Calculated properties

CH3Cl on hydroxylated α-Al2O3(0001) with 15.3 bridging OH per nm², coverage 0.73 per nm², intact; r2SCAN+rVV10 (remark: not checked against measurements); adsorption energy (negative if bound): -0.39 eV
o-HfO2 in Pca21, hydrogen interstitial, charge -1, C1 symmetry; RPBE at r2SCAN's lattice; ⟨d(H–Hf)⟩ (defect H, 2 neighbors, 96-site cell, 1 k-point): 1.970 angstrom
interstitial N at the Σ11 (113)[1-10] symmetric tilt grain boundary in fluorite NiSi2, one solute atom per 0.72 nm²; r2SCAN meta-GGA (remark: not checked against measurements); Rice-Wang change in cleavage work per impurity atom (negative when embrittling), impurity at its minimum-energy site on either cleaved surface: -0.63 eV; change in work of separation per area, solute in the most favourable surface site on either side of the fracture: -0.14 J m-2; ΔE_seg,surf vs interstitial site in bulk NiSi2, most stable site on either fracture surface, negative if bound: -2.38 eV
the reaction Hf(N(CH3)2)2(NH)* → Hf(N(CH3)2)2N* + H* on Hf/N-terminated HfN(100); r2SCAN+rVV10//rev-vdW-DF2 (remark: this method puts whole depositions too far uphill; the program warned about an electronic state); energy of reaction with all species adsorbed separately: -0.19 eV
SiMe4 adsorbed on Si(100)-(2×1), with one Cl on each dimer atom, coverage 0.85 per nm², intact; ωB97M-V//r2SCAN+rVV10 (remark: not checked against measurements); adsorption energy (negative if bound): -0.33 eV
SiCl(CH3)3 adsorbed on W(110); rev-vdW-DF2 (remark: this method missed its lab check on binding energies); harmonic ΔG_ads at 200 °C, 10 Pa: 0.51 eV; harmonic ΔG_ads at 300 °C, 10 Pa: 0.75 eV; harmonic ΔG_ads at 400 °C, 10 Pa: 0.98 eV
solid phase of Nb2Cl10, molecular crystal, space group P21/c, 2 formula units per primitive cell; r2SCAN+rVV10//rev-vdW-DF2 (remark: the same calculation in rev-vdW-DF2 missed its lab check on differences between like compounds; melting and decomposition are ignored); vapour pressure at 0 °C expressed as log₁₀(p/Pa): -1.2; vapour pressure at 25 °C expressed as log₁₀(p/Pa): 0.1; vapour pressure at 50 °C expressed as log₁₀(p/Pa): 1.3; vapour pressure at 100 °C expressed as log₁₀(p/Pa): 3.0; sublimation temperature T_sub at a vapour pressure of 1 mmHg: 345 K
3C-SiC in F-43m, Ga on C's site, charge -1, no free-carrier scattering, 1e20 defects/cm³; r2SCAN + T-matrix and Boltzmann transport (remark: this method missed its lab check on dopants that give free carriers; may not be converged in the phonon mesh); lattice thermal conductivity κ_L at room temperature in the mass-only approximation for defect scattering: 244 W/(m·K)
a-SiO2, surface OH number density = 4.1 per nm², etch step (*O)SiF3 + CF2(g) → SiF3-CF2-*O (CF2 inserting into the Si-O back bond; once the site has reacted with 2 HF), at a site where one Si atom starts bonded to F at 1.56, F at 1.57, F at 1.57, O at 1.60 Å, 1.45 nm² cell; transition-state theory on r2SCAN+rVV10 (remark: this method missed its lab check on barriers; one patch of a glass that a learned potential made; one site of one small amorphous model; the surface is metastable, as it has a lower form); log10 r (r in s⁻¹ per free site) from the gas phase at 1 Torr, 25 °C: -4.2; log10 r (r in s⁻¹ per free site) from the gas phase at 1 Torr, 250 °C: -2.1; log10 r (r in s⁻¹ per free site) from the gas phase at 1 Torr, 600 °C: -0.9; log10 k_ads→TS (s⁻¹) at 25 °C, adsorbed state as reactant: -0.3; log10 k_ads→TS (s⁻¹) at 250 °C, adsorbed state as reactant: 4.4; log10 k_ads→TS (s⁻¹) at 600 °C, adsorbed state as reactant: 6.8
β-Si3N4(0001) with a mixed termination of Si-H at 6.0 nm⁻² and NH at 6.0 nm⁻², reaction Si-H* + SiMe3(NMe2) → Si-NMe2* + SiHMe3 (SiMe3(NMe2) = (dimethylamino)trimethylsilane), 1.50 nm² cell, gas at 10 Pa; transition-state theory on r2SCAN+rVV10 (remark: this method missed its lab check on sticking probabilities; with estimated vibrations); Arrhenius E_a of the reaction from the adsorbed state at 250 °C: 2.18 eV; log₁₀ of the Arrhenius prefactor for the surface reaction starting from the adsorbed state, in s⁻¹, at 250 °C: 10.3; common logarithm of the forward reaction rate coefficient (per second, from the adsorbed state) at 250 °C: -10.7; log10(k_rev/s⁻¹) at 250 °C: -8.1; log10 of the reaction probability per impingement at T = 250 °C: -23.9
gaseous Mo(MeCp), name: (methylcyclopentadienyl)molybdenum; ωB97M-V without VV10//ωB97X-D3(BJ); dipole moment: 1.14 D
wz-Al0.67Sc0.33N with Hf and compensating vacancies on 6.25% and 2.08% of the cation lattice sites, respectively, stress-free, one quasi-random Al28Sc16Hf3N48 cell, single domain; DFT (PBEsol) (remark: not checked against measurements); piezoelectric stress constant e33: 2.95 C/m2; piezoelectric stress constant e31: -0.71 C/m2; piezoelectric stress constant e15: -0.20 C/m2; clamped-film piezoelectric coefficient e31,f: -3.05 C/m2
gaseous Ga(NCO), name: (isocyanato)gallium; binary-encounter-Bethe (BEB) theory on Hartree-Fock orbitals with an ωB97M-V threshold (remark: not checked against measurements); Maxwellian-averaged ionization rate coefficient at an electron temperature of 2 eV: 1.6e-16 m³/s; Maxwellian-averaged ionization rate coefficient at an electron temperature of 3 eV: 1.4e-15 m³/s; Maxwellian-averaged ionization rate coefficient at an electron temperature of 5 eV: 8.9e-15 m³/s; Maxwellian-averaged ionization rate coefficient at an electron temperature of 10 eV: 4.6e-14 m³/s
wz-Al0.75Sc0.25N with Hf and compensating vacancies on 12.5% and 4.17% of the cation lattice sites, respectively, stress-free, one quasi-random Al28Sc12Hf6N48 cell; DFT-LDA (remark: the same calculation in r2SCAN+rVV10 missed its lab check); ε_∞,⊥: 5.64; ε_∞,∥: 6.04
wurtzite AlN with Ti on 4.17% of the cation sites and C on 4.17% of the anion sites, stress-free, one quasi-random Al46Ti2C2N46 cell, single domain; DFT-LDA (remark: not checked against measurements); piezoelectric stress constant e33: 1.71 C/m2; piezoelectric stress constant e31: -0.65 C/m2; piezoelectric stress constant e15: -0.32 C/m2; clamped-film piezoelectric coefficient e31,f: -1.22 C/m2
gas-phase dissociative ionization e⁻ + InMe2Ph → InMe2⁺ + Ph + 2 e⁻; PBE0-D3(BJ)//ωB97X-D3(BJ) (remark: not checked against measurements); 0 K thermochemical threshold energy: 8.86 eV
methylated silica glass (SiCOH) with equal numbers of methyl groups and Si atoms (simulation cell Si22C22O33H66), one CH4 molecule, at one cell's lowest site, centred 2.81 Å from the nearest atom of the undisturbed glass, closest contact H to H 2.43 Å, at rest; r2SCAN+rVV10 (remark: the glass is a bond-switching model); net Bader charge on the molecule: 0.00 e; longest intramolecular bond length: 1.093 angstrom; Δr_max of the host atoms: 0.13 angstrom; ΔE_strain of the amorphous host: 0.00 eV
reaction Ti(SiH3)4(g) + e⁻ → Ti(SiH3)3(g) + SiH3⁺(g) + 2e⁻; CCSD(T)//ωB97X-D3(BJ) (remark: not checked against measurements); 0 K thermochemical threshold energy: 9.97 eV
the gas-phase dissociative ionization e⁻ + Ru(allyl)2(CO) → Ru(allyl)2⁺ + CO + 2 e⁻; B2GP-PLYP-D3(BJ)//ωB97X-D3(BJ) (remark: not checked against measurements); 0 K thermochemical threshold energy: 8.70 eV
conversion of adsorbed RhCl(PF3)2 and adsorbed aluminum into adsorbed Rh(PF3)2 and adsorbed AlCl on Rh(111); harmonic transition-state theory on optB88-vdW//rev-vdW-DF2 (remark: the same calculation in rev-vdW-DF2 missed its lab check on barriers; a lower minimum than the products' lies just after the saddle); log10 of the backward rate constant in site⁻¹ s⁻¹ at 300 °C and unit coverages: 6.4
hexagonal Ti2InC in P63/mmc; DFT (PBEsol); lattice parameter a: 3.1076 angstrom; unit-cell edge length c: 14.0328 angstrom; vs lab value: a = 3.134, c = 14.077 Å (polycrystal, X-ray diffraction)
bare NiO(100), reaction Ni(acac)2* + 2 H* (on O) → Ni vacancy holding 2 H + Ni(acac)2(g) at a top Ni atom (originally bonded to 5 O), 1.38 nm² cell; r2SCAN+rVV10 (remark: not checked against measurements; another spin state is close in energy; crowded by its periodic images); etch product desorption energy: 2.84 eV
atomic F adsorbed on amorphous InGaZnO4 with 6.9 OH per nm², coverage 0.86 per nm²; r2SCAN+rVV10 (remark: one small patch, and a learned potential made the glass; the surface is metastable, as it has a lower form); total Bader charge summed over the adsorbate atoms, net of nuclear charge: -0.78 e; vacuum-level change caused by the adsorbate: 0.30 eV; absolute value of the Hirshfeld magnetic moment on the adsorbate: 0.00 μB
an N vacancy near the interface of Si3N4 on the polar faces of GaN, 5.3 Å into the amorphous Si3N4 from interface 2, the N face, (000-1), of GaN against Si3N4, at a site bonded to 3 Si; HISS (remark: one site in one model; includes a wider rearrangement of the stack; the defect moves or rebonds away from this site; the same calculation in HSE06 missed its lab check); disproportionation energy U_eff for 2 D^q → D^(q+1) + D^(q−1), q = +1: 1.26 eV; disproportionation energy U_eff for 2 D^q → D^(q+1) + D^(q−1), q = 0: 0.39 eV